Calculated properties

Compound  Symmetry  System  Theory  Remark  Result  experiment
V3GeN  Cmcm  P = 5 GPa  r2SCAN meta-GGA  -  D(E) averaged from about 0.2 eV below to about 0.2 eV above E_F 0.677 states/eV per atom  -
InGa2NAs2  P3m1  -  DFT (PBE)  -  D(E) averaged from about 0.2 eV below to about 0.2 eV above E_F 0.129 states/eV per atom  -
LaBi3  Pm-3m  -  rSCAN  -  D(E) averaged from about 0.2 eV below to about 0.2 eV above E_F 0.543 states/eV per atom  -
TiTaSi2  R-3m  -  DFT (PBE)  -  D(E) averaged from about 0.2 eV below to about 0.2 eV above E_F 0.623 states/eV per atom; average electron speed at the Fermi level 3.943 10⁵ m/s  -
CrW3C2N2  Fmm2  -  DFT-LDA  -  D(E) averaged from about 0.2 eV below to about 0.2 eV above E_F 0.378 states/eV per atom  -
hcp nickel  -  P = 4.5 GPa  r2SCAN meta-GGA  -  D(E) averaged from about 0.2 eV below to about 0.2 eV above E_F 1.567 states/eV per atom; spin polarisation in the vicinity of the Fermi level -81.35 %; maximum local spin moment 0.771 μ_B  Ni (Fm-3m) at ambient pressure: ordered moment = 0.6 μB (for Ni, reduced to saturation at 0 K)
Ta2Nb2VN5  C2/m  -  LAK  -  D(E) averaged from about 0.2 eV below to about 0.2 eV above E_F 0.436 states/eV per atom  -
GaVSe4  Cmmm  -  DFT-LDA  -  D(E) averaged from about 0.2 eV below to about 0.2 eV above E_F 0.573 states/eV per atom; maximum local spin moment 0.000 μ_B  -
Zr2Mo3C3Sn2  P3m1  in the unit cell of Ge2Mo3C3Sn2  rev-vdW-DF2  -  D(E) averaged from about 0.2 eV below to about 0.2 eV above E_F 0.660 states/eV per atom  -
bcc iron  Im-3m  -  DFT (PBE)  -  D(E) averaged from about 0.2 eV below to about 0.2 eV above E_F 0.958 states/eV per atom; average electron speed at the Fermi level 3.874 10⁵ m/s; spin polarisation in the vicinity of the Fermi level 44.47 %; shear modulus (VRH average) 80.61 GPa; aggregate Young's modulus Y (VRH) 211.6 GPa; stiffness matrix element C11 271.6 GPa  shear modulus = 81.2 GPa (polycrystal, 10 MHz pulse-echo), Young's modulus = 210 GPa (α, 293 K), C11 = 237 GPa (α, single crystal)
SnGeSi  P3m1  -  r2SCAN meta-GGA  -  D(E) averaged from about 0.2 eV below to about 0.2 eV above E_F 0.021 states/eV per atom  -
NbReS2Se2  P-6m2  ε_[1-100] = -2%, uniaxial  DFT-LDA  -  D(E) averaged from about 0.2 eV below to about 0.2 eV above E_F 0.725 states/eV per atom  -
CaAu2Si2  I4/mmm  at 6 GPa  rSCAN  -  D(E) averaged from about 0.2 eV below to about 0.2 eV above E_F 0.240 states/eV per atom  -
ordered TiS0.5Se1.5  -  ultrathin sheet  DFT (PBEsol)  -  D(E) averaged from about 0.2 eV below to about 0.2 eV above E_F 0.214 states/eV per atom  -
Pd3Cd3Al2  Pmm2  -  DFT (PBE)  -  D(E) averaged from about 0.2 eV below to about 0.2 eV above E_F 0.337 states/eV per atom  -
phosphorus  Cmce  -  PBE+D3(BJ)  -  D(E) averaged from about 0.2 eV below to about 0.2 eV above E_F 0.048 states/eV per atom  -
TiBiFe2O6  R3  P = 3 GPa  AM05  -  D(E) averaged from about 0.2 eV below to about 0.2 eV above E_F 0.830 states/eV per atom; spin polarisation in the vicinity of the Fermi level 15.20 %; maximum local spin moment 3.373 μ_B  -
manganese metal  Im-3m  -  revPBE  not the ground state  D(E) averaged from about 0.2 eV below to about 0.2 eV above E_F 2.017 states/eV per atom; average electron speed at the Fermi level 2.582 10⁵ m/s; spin polarisation in the vicinity of the Fermi level 57.65 %; maximum local spin moment 0.891 μ_B  Mn (α (A12), I-43m): ordered moment = 0.5 μB (for Mn, 24g2 site)
SnCuO2  P4mm  -  DFT-LDA  doubtful  D(E) averaged from about 0.2 eV below to about 0.2 eV above E_F 0.392 states/eV per atom  -
Ag3Hg3Sn2  Pmm2  -  DFT (PBEsol)  -  D(E) averaged from about 0.2 eV below to about 0.2 eV above E_F 0.326 states/eV per atom  -
RhGe  Pnma  +3.6% shear strain between [001] and [010]  DFT (PBE)  -  D(E) averaged from about 0.2 eV below to about 0.2 eV above E_F 0.477 states/eV per atom; energy relative to the unstrained structure 4.490 meV/atom; shear stress component 2.568 GPa  -
TaMo2  Fmmm  -  AM05  -  D(E) averaged from about 0.2 eV below to about 0.2 eV above E_F 0.513 states/eV per atom; average electron speed at the Fermi level 7.648 10⁵ m/s  -
ordered Na0.5Li0.5FeP  P4mm  (001)-plane biaxial strain: -1%  SCAN  -  D(E) averaged from about 0.2 eV below to about 0.2 eV above E_F 0.416 states/eV per atom  -
CoAl3  P4/mmm  +0.8% biaxial strain in the (001) plane  WC  -  D(E) averaged from about 0.2 eV below to about 0.2 eV above E_F 0.473 states/eV per atom; average electron speed at the Fermi level 5.514 10⁵ m/s  -
AuCuSn2  Pnnm  ε_[010] = +1%, uniaxial  RPBE  -  D(E) averaged from about 0.2 eV below to about 0.2 eV above E_F 0.324 states/eV per atom  -
AgAu2Sb2  I4/mmm  -  DFT (PBEsol)  -  D(E) averaged from about 0.2 eV below to about 0.2 eV above E_F 0.478 states/eV per atom  -
MoReTe4  P-6m2  -  DFT (PBE)  -  D(E) averaged from about 0.2 eV below to about 0.2 eV above E_F 0.554 states/eV per atom; spin polarisation in the vicinity of the Fermi level 28.10 %; maximum local spin moment 0.442 μ_B  -
B2 BeNi  -  -  DFT-LDA  -  D(E) averaged from about 0.2 eV below to about 0.2 eV above E_F 0.481 states/eV per atom; average electron speed at the Fermi level 4.355 10⁵ m/s  -
WMo2AlN4  Cm  +0.75% biaxial strain in the (001) plane  DFT-LDA  -  D(E) averaged from about 0.2 eV below to about 0.2 eV above E_F 0.368 states/eV per atom  -
Fe3MnPtNi  P4mm  -  r2SCAN meta-GGA  -  D(E) averaged from about 0.2 eV below to about 0.2 eV above E_F 0.475 states/eV per atom; spin polarisation in the vicinity of the Fermi level -14.78 %; maximum local spin moment 3.103 μ_B  -
HfTe  P-6m2  -  DFT (PBEsol)  -  D(E) averaged from about 0.2 eV below to about 0.2 eV above E_F 0.125 states/eV per atom  -
NaTl-type LiIn  -  -  DFT (PBEsol)  -  D(E) averaged from about 0.2 eV below to about 0.2 eV above E_F 0.196 states/eV per atom; average electron speed at the Fermi level 6.310 10⁵ m/s  -